In experiments on Ta5Si3 (I4/mcm), the volume is 15.76 Å³/atom (diffraction).
Task: estimate the r²SCAN result for tetragonal Ta5Si3.
Answer: atomic volume 16 Å^3/atom

Q: What does r2SCAN+rVV10 give for rhombohedral Ga1 Ge3 Rh4 (space group R3, No. 146)?
A: The atomic volume is 14 Å^3/atom.

Q: What does r2SCAN+U give for orthorhombic Ge1 Ni2 O4 (space group Pnma, No. 62)?
A: The atomic volume is 11 Å^3/atom.

Q: What does r2SCAN+rVV10 give for Bi2GeS4 (space group R3m)?
A: The atomic volume is 25 Å^3/atom.

Task: estimate the HSEsol result for tetragonal Ag2 Cd1 Sn1 Te4 (space group I-4, No. 82).
Answer: atomic volume 33 Å^3/atom

Task: estimate the r²SCAN result for Cd2SbBr (space group I-42d).
Answer: atomic volume 35 Å^3/atom

Task: estimate the r²SCAN result for orthorhombic Ge1 Si1 Zr3 (space group Cmmm, No. 65).
Answer: atomic volume 19 Å^3/atom

Q: What does r²SCAN give for CaScBi (space group P4/nmm)?
A: The atomic volume is 29 Å^3/atom.